SCAN predicts that ordered Ti$_2$In$_{0.5}$Al$_{0.5}$C in P-6m2 has a formation energy from the elements of -0.83 eV per atom.
HSE06 gives Ca6ZrSe8 in Fm-3m (+1.2% biaxial strain in the (111) plane) a computed smallest direct gap of 2.522 eV.
DSH predicts that HInSe$_2$ in R3m has a computed bandgap energy of 2.49 eV.
r2SCAN gives α-VSr$_2$O$_4$ in I4/mmm (biaxial ε$_∥$ = +1%, (001) plane) (remark: without LO-TO splitting) a highest optical phonon frequency at Γ of 542 cm^-1. In the lab, unstrained VSr2O4 (I4/mmm) shows a highest zone-centre phonon of 605 cm⁻¹ (polycrystal, 280 K, Lorentz fit to infrared reflectivity).
HSE06+D3 gives the lithium yttrium chloride LiYCl$_4$ in C2/m (+2% [010] uniaxial strain, lateral dimensions fixed) a computed smallest direct gap of 5.424 eV, an energy relative to the unstrained structure of 1.376 meV per atom and a uniaxial normal stress (compression negative) of 1.022 GPa.
HISS predicts that BaZnGe in P63/mmc (on the lattice of CaZnGe) has a computed bandgap energy of 0.00 eV.
LDA gives the scandium indium selenide ScIn$_3$Se$_6$ in R3 a computed smallest direct gap of 0.443 eV.
PBEsol+D3(BJ)-ATM predicts that Cu$_2$MgSiSe$_4$ in I-42m has a B$_0$ of 74 GPa.
r2SCAN gives intermetallic TaTi$_2$W$_2$Mo in Amm2 a calculated density of 12.54 g/cm3, an avg. NN distance r$_{NN}$ of 2.734 Å, an a of 3.185 Å, a b lattice parameter of 4.508 Å, a cell parameter along the c axis of 13.65 Å and a mean radius of the first coordination shell around the titanium site of 2.890 Å.
LDA gives ordered Al$_2$S$_2$Te$_{0.5}$Se$_{0.5}$ in Imm2 a formation energy from the elements of -1.03 eV per atom.
PBEsol gives intermetallic LaAuGa$_2$ in R-3m (biaxial ε$_∥$ = +1.5%, (0001) plane) an electronic DOS in a window of about ±0.2 eV centered on the Fermi energy of 0.469 states/eV per atom, a mean Fermi speed of 5.305 10⁵ m/s, an energy relative to the unstrained structure of 4.720 meV per atom and a mean biaxial stress (tension positive) of 2.406 GPa.
r2SCAN gives the zinc nitride ZnN$_6$ in C2 a minimum optical phonon frequency ω$_{min}$ at the Γ point (imaginary modes negative) of 54.56 cm^-1, a direction-averaged optical dielectric constant of 2.924 and a directionally averaged long-wavelength refractive index of 1.710.
HSE06 predicts that the tantalum nickel silicide TaNiSi in F-43m has a minimum optical phonon frequency ω$_{min}$ at the Γ point (imaginary modes negative) of 238.6 cm^-1.
r2SCAN gives intermetallic Au$_3$Ag$_2$ in I4/mmm a formation energy from the elements of -0.07 eV per atom.
r2SCAN gives the cesium lanthanum selenide CsLaSe$_2$ in R-3m (remark: without LO-TO splitting) a highest optical phonon frequency at Γ of 163 cm^-1.
SCAN+rVV10 gives Mg2BiAsP2 in P1 (remark: doubtful: the cell and its end members may not have kept one structure) an energy of mixing ΔE$_{mix}$ (reference states: Mg$_2$AsP$_3$ and Mg$_2$Bi$_3$As, both in space group C2) of 37.60 meV per atom.